DFT results

* Al2AsSb (R3m, rhombohedral), sheared by +3.6% between the [0001] and [1-100] axes: PBEsol+D3(BJ) (remark: without LO-TO splitting) ω_max(Γ) 371 cm⁻¹
* Cd4TeSe3 (P-43m, cubic), cell parameters taken from Hg4TeSe3: PBEsol+D3 (remark: without LO-TO splitting) ω_max(Γ) 191 cm⁻¹
* rubidium hexafluorostannate(IV) (Rb2SnF6) (P-3m1, trigonal): DFT (PBE) (remark: without LO-TO splitting) ω_max(Γ) 523 cm⁻¹
* KTaO3 (Pm-3m), -1.6% biaxial strain in the (001) plane: DFT (PBEsol) (remark: without LO-TO splitting) ω_max(Γ) 595 cm⁻¹ [experiment: unstrained KTaO3 (Pm-3m): highest zone-centre phonon 546 cm⁻¹ (single crystal, 300 K, hyper-Raman scattering)]
* Zn2SeTe (P3m1, trigonal): Stillinger-Weber (force field) (remark: without LO-TO splitting) ω_max(Γ) 314 cm⁻¹
* K2Sb2ZrS6 (P-3): DFT (PBEsol) (remark: without LO-TO splitting) ω_max(Γ) 313 cm⁻¹
* GaB2N2P (P3m1, trigonal): MACE-MPA-0 (machine-learned potential) (remark: without LO-TO splitting) ω_max(Γ) 962 cm⁻¹
* zinc-blende gallium(III) nitride, -2.4% (110) biaxial strain: Tersoff (force field) (remark: without LO-TO splitting) ω_max(Γ) 826 cm⁻¹ [experiment: unstrained GaN (F-43m): highest zone-centre phonon 552 cm⁻¹]
* Cs4P2S5 (Cm): PET-OMat-S (machine-learned potential) (remark: without LO-TO splitting) ω_max(Γ) 469 cm⁻¹
* Sb3As (R-3m, rhombohedral), +3% (0001) biaxial strain: PET-OMAD-S (machine-learned potential) (remark: without LO-TO splitting) ω_max(Γ) 154 cm⁻¹
* intermetallic Cd2Bi (P6/mmm, hexagonal): PET-OMat-S (machine-learned potential) (remark: without LO-TO splitting) ω_max(Γ) 121 cm⁻¹
* Cd3SiTe (Pmmm, orthorhombic): MACE-MPA-0 (machine-learned potential) (remark: doubtful: it relaxed to a cell whose proportions differ from the given one's by over 8%; without LO-TO splitting) ω_max(Γ) 262 cm⁻¹
* ZrWSn2S8 (zirconium tungsten tin sulfide) (C2/m, monoclinic): MACE-MPA-0 (machine-learned potential) (remark: without LO-TO splitting) ω_max(Γ) 315 cm⁻¹
* cubic strontium difluoride (Fm-3m, cubic), +2% (110) biaxial strain: rSCAN (remark: doubtful; without LO-TO splitting) ω_max(Γ) 285 cm⁻¹ [experiment: unstrained SrF2 (fluorite, Fm-3m): highest zone-centre phonon 383 cm⁻¹ (300 K)]
* caesium auride (CsAu) (Pm-3m, cubic), -2.25% [111] uniaxial strain: DFT-LDA (remark: without LO-TO splitting) ω_max(Γ) 77 cm⁻¹
* BaSnS2 (barium tin sulfide) (R-3m, rhombohedral), cell parameters taken from PbSnS2: DFT (PBEsol) (remark: without LO-TO splitting) ω_max(Γ) 265 cm⁻¹
* WMo3S8 (tungsten molybdenum sulfide) (Pmm2, orthorhombic): PBE+D3(BJ) (remark: without LO-TO splitting) ω_max(Γ) 467 cm⁻¹
* CoZnOTe (R3m): SevenNet-l3i5 (machine-learned potential) (remark: without LO-TO splitting) ω_max(Γ) 333 cm⁻¹
* rutile ruthenium oxide, -0.5% [001] uniaxial strain: optB88-vdW (remark: without LO-TO splitting) ω_max(Γ) 696 cm⁻¹ [experiment: unstrained RuO2 (rutile, P42/mnm): highest zone-centre phonon 716 cm⁻¹ (single crystal, B2g, highest of Raman-active modes only, Raman scattering)]
* intermetallic W3Nb (Cmmm, orthorhombic): MACE-MPA-0 (machine-learned potential) (remark: without LO-TO splitting) ω_max(Γ) 219 cm⁻¹
* 2H-copper indium oxide, -3% (0001) biaxial strain: PET-OMAD-S (machine-learned potential) (remark: without LO-TO splitting) ω_max(Γ) 711 cm⁻¹ [experiment: unstrained CuInO2 (3-layer polytype, R-3m): highest zone-centre phonon 678 cm⁻¹ (powder, Raman)]
* Cu3AsSe3 (R3c): SevenNet-l3i5+D3(BJ) (machine-learned potential) (remark: without LO-TO splitting) ω_max(Γ) 220 cm⁻¹
* wurtzite boron monophosphide (P6_3mc, hexagonal): DFT (PBEsol) (remark: without LO-TO splitting) ω_max(Γ) 808 cm⁻¹ [experiment: BP (zinc blende, F-43m): highest zone-centre phonon 794 cm⁻¹ (300 K, Raman scattering)]
* MgHg2ZnSe4 (Pmm2): MACE-MPA-0 (machine-learned potential) (remark: without LO-TO splitting) ω_max(Γ) 280 cm⁻¹